Simulation summary

When lutetium orthoaluminate (LuAlO3) in R3c is calculated with LDA, the calculated smallest direct gap is 5.109 eV.

When intermetallic Mn3Co in Pm-3m is calculated with mBEEF (remark: doubtful), the formation energy is 0.43 eV per atom.

We ran rVV10 on RhO2F6 in P-1 and found that its lowest optical phonon at the zone centre (negative if imaginary) is 62.65 cm⁻¹.

We ran WC on mercuric peroxide (HgO2) in Pa-3 (at p = 10 GPa) and found that its calculated band gap is 0.00 eV.

When K2MoOBr5 in I4mm is calculated with mBEEF, the magnetic moment is 0.11 μB per atom.

When NiSe2 in P-3m1 is calculated with mBEEF, the density of states within about 0.2 eV of the Fermi level is 0.427 states/eV per atom and the mean Fermi velocity is 4.766 10⁵ m/s.

We ran PBEsol on magnesium tungsten oxide (MgWO4) in Cmcm and found that its formation energy is -2.43 eV per atom. As measured, MgWO4 (P2/c) has a formation enthalpy of -366.3 kcal/mol (298 K).

We ran PBEsol on intermetallic Sc4HfCd in P4/mmm and found that its resistivity times mean free path, ρλ (in the basal plane) is 10.28 10⁻¹⁶ Ω m², its resistivity times mean free path, ρλ (along c) is 26.97 10⁻¹⁶ Ω m², its Poisson's ratio (Hill average) is 0.281, its longitudinal speed of sound in a polycrystal is 4.428 km/s, its transverse speed of sound in a polycrystal is 2.446 km/s and its elastic Debye temperature is 288.1 K.

We ran vdW-DF2 on HfTaCS in P-6m2 and found that its volume is 15.3 Å³ per atom.

We ran r²SCAN+D3(BJ) on AtCl3 in Cmc2_1 (strained +3.6% in shear between [100] and [001]) and found that its lowest optical phonon at the zone centre (negative if imaginary) is 27.60 cm⁻¹.

When zinc(II) sulfide (ZnS) in P3m1 is calculated with r²SCAN, the volume is 19.6 Å³ per atom. When ZnS (10-layer polytype, P63mc) is measured, the volume is 19.76 Å³/atom (diffraction).

When ordered Mg0.5Hg0.5S in R-3m ((0001) plane strained biaxially by +0.5%) is calculated with r²SCAN, the lowest optical phonon at the zone centre (negative if imaginary) is 83.83 cm⁻¹, the mean electronic relative permittivity is 5.321, the long-wavelength refractive index (mean over directions) is 2.307 and the birefringence (extraordinary less ordinary index) is 0.812.